First-principles data

Pt₂ZrHfS₆Se₂ [No. 8] | rVV10 | volume per atom: 22.0 A^3/atom
PbCaBa₂S₄ [No. 10] | PET-OMat-S (machine-learned potential) | lowest zone-center optical phonon frequency (negative if imaginary): 42.36 1/cm
BCl [No. 137], at a pressure of 1.5 GPa | HSE06+D3 | theoretical energy band gap: 4.01 eV
AlW₃Ta₄ [No. 47] | DFT (PBEsol) (remark: without LO-TO splitting) | highest phonon wavenumber at q = 0 (without LO–TO splitting): 329 1/cm
BiSbSe₃ [No. 10] | M06-SX | theoretical energy band gap: 0.73 eV
SiSe₂O₆ [No. 14] | DFT (PBEsol) | polycrystalline transverse sound velocity: 2.913 km s⁻¹ | Θ_D (elastic): 408.3 K
GaAlIn₂Se₆ [No. 1], at a pressure of 6 GPa | HSE06 hybrid DFT | theoretical lowest direct bandgap: 2.007 eV
CuNaF₂ [No. 194] | r2SCAN meta-GGA | ΔH_f: -1.96 eV per atom
CsFr₃Br₄Cl₄ [No. 38] | r2SCAN meta-GGA | volume per atom: 43.4 A^3/atom
Zn₄SeSPo₂ [No. 82] | DFT (PBEsol) | m_e*: 0.04 m_0
GaZn2Ge [R3m] | DFT (PBEsol) (remark: without LO-TO splitting) | highest phonon wavenumber at q = 0 (without LO–TO splitting): 183 1/cm
SnAg₂CuTe₄ [No. 121] | r2SCAN meta-GGA | DOS within ~0.2 eV of E_F: 0.478 states/eV per atom
Ba2CaNbO6 [C2/m], -4.5% uniaxial strain along [100], other dimensions held | r2SCAN meta-GGA | DOS within ~0.2 eV of E_F: 0.938 states/eV per atom | strain energy per atom: 20.26 meV per atom | longitudinal stress in uniaxial tension (+) or compression (−): -9.832 GPa
AlAuRuMn [No. 216] | PET-OMat-S (machine-learned potential) (remark: without LO-TO splitting) | highest phonon wavenumber at q = 0 (without LO–TO splitting): 256 1/cm
Zn₅CaS₄Se₂ [No. 156] | optB86b-vdW (remark: doubtful: it includes the strain energy of another functional's geometry) | ΔH_f: -0.94 eV per atom
Ba₂Ag₂AsBi [No. 187] | r2SCAN+SOC | ΔH_f: -0.83 eV per atom
Zr₂Si₃C₅ [No. 119] | DFT (PBEsol) | elastic constant C33: 307.7 GPa | elastic constant C44: 10.66 GPa | Poisson's ratio (Voigt–Reuss–Hill average): 0.399
orthorhombic NiGe [Pnma], +1.5% uniaxial strain along [010] | r2SCAN meta-GGA | λ_ep: 0.218 | 300 K electron mean free path: 13.10 nm
InGa₂N₂As [No. 156] | DFT-LDA | volume per atom: 15.8 A^3/atom
zinc-blende ZnS, ε_biax = -1% in the (111) plane | DFT (PBEsol) | lowest zone-center optical phonon frequency (negative if imaginary): 285.0 1/cm | direction-averaged lattice contribution to the thermal conductivity at 300 K: 44.37 W/(m·K) | κ_lat ⊥ c at 300 K: 43.36 W/(m·K) | lattice thermal conductivity in the c direction at 300 K: 46.38 W/(m·K) | isotopically pure lattice thermal conductivity κ_pure at 300 K, averaged over x, y and z: 52.00 W/(m·K) [expt.: ZnS (cubic, F-43m): thermal conductivity = 27 W/(m K) (single crystal, undoped); unstrained ZnS (F-43m): thermal conductivity = 27 W/(m K) (300 K); unstrained ZnS (cubic, F-43m): thermal conductivity = 0.27 W/(cm K) (300 K)]
InNb₃ [No. 123] | r2SCAN meta-GGA | volume per atom: 18.9 A^3/atom [expt.: InNb3 (Pm-3n): volume = 18.64 Å³/atom (diffraction)]
Nb₂Ta₂CN₃ [No. 25] | DFT (PBEsol) | resistivity ρ at 300 K: 30.4 μΩ·cm
RbAsTe₂ [No. 160] | DFT (PBEsol) | lowest zone-center optical phonon frequency (negative if imaginary): 58.43 1/cm
Nb₂As [No. 139] | r2SCAN meta-GGA | DOS within ~0.2 eV of E_F: 0.659 states/eV per atom